HSE06 run on CsKTe in Pnma finished: calculated least direct gap = 2.88 eV
r2SCAN run on Mn2PrAs3O12 in P3 (remark: 4f levels left out) finished: calculated least direct gap = 1.56 eV
HSE06 run on KPdF3 in Pm-3m finished: calculated least direct gap = 4.04 eV
HSE06 run on Y2Li3P3 in R-3m finished: calculated least direct gap = 1.36 eV
HSE06 run on ordered Hf0.5Zr0.5Cl3 in P31m finished: calculated least direct gap = 1.15 eV
HSE06 run on PtCs2P2 in C2/m finished: calculated least direct gap = 1.70 eV
HSE06+D3 run on SnIn2Te in I-42d finished: calculated least direct gap = 0.54 eV, density = 5.70 g/cm³, energy above competing phases = 59 meV/atom
PBE run on Lu3S3I2Br in Pmmn finished: calculated least direct gap = 2.78 eV
r2SCAN+U run on MoO(OH) in R3m finished: calculated least direct gap = 3.88 eV
HSE06 run on CuLu3O5 in R3m finished: calculated least direct gap = 4.26 eV
HSE06 run on ScSiTe3 in R-3 finished: calculated least direct gap = 1.77 eV
r2SCAN run on BiPb3Cs3 in Cm finished: calculated least direct gap = 0.87 eV
r2SCAN+U run on SnCo4BaO7 in F-43m finished: calculated least direct gap = 1.41 eV
HSE06 run on AsH3 in P213 finished: calculated least direct gap = 5.23 eV
r2SCAN+rVV10 run on Bi2CdCs4 in P42/mnm finished: calculated least direct gap = 0.93 eV
r2SCAN+U run on LiCrO(SO4) in C2/c finished: calculated least direct gap = 1.80 eV
r2SCAN+U run on Fe2Mn3O2F8 in Pnnm finished: calculated least direct gap = 2.08 eV
r2SCAN+U run on V3As4O15 in P1 finished: calculated least direct gap = 1.67 eV
PBE run on La2Be2O4Te in C222 finished: calculated least direct gap = 1.69 eV
HSEsol run on scheelite-type MoPbO4 finished: calculated least direct gap = 3.89 eV, density = 6.98 g/cm³, energy above competing phases = -77 meV/atom; vs measured: density = 6.815 g/cm³ (wulfenite)
HSEsol run on double perovskite GaAgCs2Br6 in Fm-3m finished: calculated least direct gap = 1.04 eV, density = 5.01 g/cm³, energy above competing phases = 63 meV/atom
HSE06 run on ordered Cs0.75Rb0.25Te in Pm finished: calculated least direct gap = 1.89 eV
r2SCAN+rVV10 run on AuHg2Te2Cl in C2 finished: calculated least direct gap = 1.88 eV
PBE run on CdBaO2 in I-42d finished: calculated least direct gap = 1.62 eV
HSE06 run on V2PbO6 in C2/m finished: calculated least direct gap = 3.39 eV; vs measured: V2PbO6 (Pnma): band gap = 2.6 eV
HSE06 run on AuRbBr3 in C2/m finished: calculated least direct gap = 1.20 eV
r2SCANh run on CsCuThC3N6 in P63 finished: calculated least direct gap = 3.26 eV, calculated band gap with spin-orbit coupling = 3.11 eV, density = 4.50 g/cm³, energy above competing phases = 62 meV/atom
HSE06 run on BeLa2Ca2N4 in I4/mmm finished: calculated least direct gap = 1.34 eV
PBEsol run on SbO2F in P21/c finished: calculated least direct gap = 1.51 eV
HSE06 run on TcFeLiO4 in Imma finished: calculated least direct gap = 2.70 eV, density = 5.08 g/cm³, energy above competing phases = 21 meV/atom
r2SCAN+rVV10 run on Mn2SrAs2 in P-3m1 finished: calculated least direct gap = 1.32 eV
HSE06 run on BiK6H2Br in Pmn21 finished: calculated least direct gap = 1.92 eV